LaBO3 (Pnma) (at 3 GPa) was studied in DFT-PBEsol, where its unit-cell edge length a equals 5.692 angstrom, its lattice parameter b equals 5.060 angstrom, its c equals 8.185 angstrom, its ρ_calc equals 5.571 g/cc and its average nearest-neighbor distance equals 1.582 angstrom. When LaBO3 (Pnma) is measured, a = 5.88, b = 5.13, c = 8.3 Å (diffraction, on the paper's own axes). When LaBO3 (high-temperature monoclinic, P21/m) at ambient pressure is measured, the density is 5.12 g/cm³ (X-ray density).